Compound; Symmetry; System; Method; Remark; Result; expt.
rhombohedral NiGaSi2O6; No. 146; -; DFT-r2SCAN; -; "electronic density of states near the Fermi level (within about 0.2 eV) 0.523 states/eV per atom; spin polarization P close to the Fermi level -94.19 %; maximum spin magnetic moment on a single atom 1.085 μ_B"; -
trigonal Sc3NiZn2; No. 164; external pressure of 3 GPa; vdW-DF2; -; cell volume per atom 18.0 Å^3/atom; -
TlYbF3; Pm-3m; -; DFT-PBEsol; -; "min. optical phonon freq. at Γ (imag. as negative) -41.25 cm⁻¹; E_onset (α = 10 μm⁻¹) 4.483 eV; optical reflectivity at a wavelength of 589 nm 9.343 %; n(589 nm) 1.881; imaginary part of the refractive index at 589 nm 0.000; n(193 nm) 2.069"; -
monoclinic GaBr2 (gallium dibromide); No. 12; external pressure of 1.5 GPa; DD-PBE0; -; "E_onset (α = 10 μm⁻¹) 4.279 eV; optical reflectivity at a wavelength of 589 nm 12.44 %; n(589 nm) 2.090; imaginary part of the refractive index at 589 nm 0.000; n(193 nm) 2.397; imaginary part of the refractive index at 193 nm 0.875"; -
chalcopyrite cadmium silicon phosphide; -; -; DFT-HSE06; -; "a-axis lattice constant 5.694 Å; c lattice constant 10.49 Å; mass per unit volume 3.956 g cm⁻³; mean nearest-neighbour (NN) spacing 2.333 Å; shortest Cd–X distance (X in the first shell) 2.568 Å; maximum first-shell bond length around cadmium 2.568 Å"; a = 5.678, c = 10.423 Å (tetragonal), density = 3.97 g/cm³ (chalcopyrite, pycnometric)
Pd4CuNiIn6; I4/mmm; -; DFT-PBEsol; -; "elastic tensor component C33 154.6 GPa; elastic tensor component C44 56.57 GPa; Poisson's ratio (Voigt–Reuss–Hill average) 0.382; longitudinal sound velocity vl (polycrystalline) 4.137 km/s; isotropic aggregate VS 1.811 km/s; θD from the mean sound velocity 238.6 K"; -
orthorhombic BaAg2; No. 65; -; DFT-PBEsol; -; "isotropic aggregate VS 1.689 km/s; θD from the mean sound velocity 183.4 K"; -
tetragonal Sr5Bi2OS; No. 123; -; WC; -; cell volume per atom 30.6 Å^3/atom; -
cubic HfAuAg4; No. 216; fixed HfAuCu4 cell; DFT-r2SCAN; -; "mean nearest-neighbour (NN) spacing 2.573 Å; average distance from the Ag site to its 6 nearest neighbors 2.434 Å"; -
tetragonal CuSbAs2; No. 122; -; v2-sregTM; -; electronic density of states near the Fermi level (within about 0.2 eV) 0.113 states/eV per atom; -
trigonal V4Mo3Ru2; No. 164; -; SOGGA; -; calculated band gap 0.00 eV; -
LiH; Fm-3m; -; PET-OMat-S (machine-learned potential); -; cell volume per atom 8.0 Å^3/atom; volume = 8.16 Å³/atom (diffraction)
tetragonal Ti8PdAuZn2; No. 139; -; TM; -; electronic density of states near the Fermi level (within about 0.4 eV) 0.711 states/eV per atom; -
HgMnTe2; P3m1; -; vdW-DF2; not the ground state; calculated band gap 0.00 eV; -
tetragonal CuNi5Mn2; No. 139; -; DFT-r2SCAN; -; "electronic density of states near the Fermi level (within about 0.2 eV) 0.627 states/eV per atom; spin polarization P close to the Fermi level -47.25 %; maximum spin magnetic moment on a single atom 3.664 μ_B"; -
orthorhombic Cd3MnS3Se; No. 38; +1% isotropic strain within the (001) plane; DFT-HSE06; -; maximum spin magnetic moment on a single atom 4.482 μ_B; -
Ti3Nb2C4; C2/m; -; PET-OMat-S (machine-learned potential); -; min. optical phonon freq. at Γ (imag. as negative) 167.0 cm⁻¹; -
cubic MnAuCoGe; No. 216; -; DFT-r2SCAN; -; magnetic moment per atom 1.55 μ_B/atom; -
triclinic H3CdSI3; No. 1; -; r2SCAN+D3(BJ); -; formation energy -0.47 eV/atom; -
orthorhombic GaAlNBi; No. 31; -; rev-vdW-DF2; -; "optical reflectivity at a wavelength of 589 nm 49.45 %; n(589 nm) 2.058; imaginary part of the refractive index at 589 nm 2.633; n(193 nm) 1.218; imaginary part of the refractive index at 193 nm 1.813"; -
tetragonal Ni9AuSn2; No. 123; -; DFT-r2SCAN; -; formation energy -0.04 eV/atom; -
hexagonal ZrAgAl; No. 189; -; PET-MAD-S 1.6 (machine-learned potential); -; formation energy -0.27 eV/atom; -
trigonal BaSrTe2O8; No. 164; -; DFT-HSE06; -; me* 0.52 m_e; -
tetragonal Cd3Dy; No. 139; +2.4% axial strain in the [110] direction; v2-sregTM; -; magnetic moment per atom 0.00 μ_B/atom; -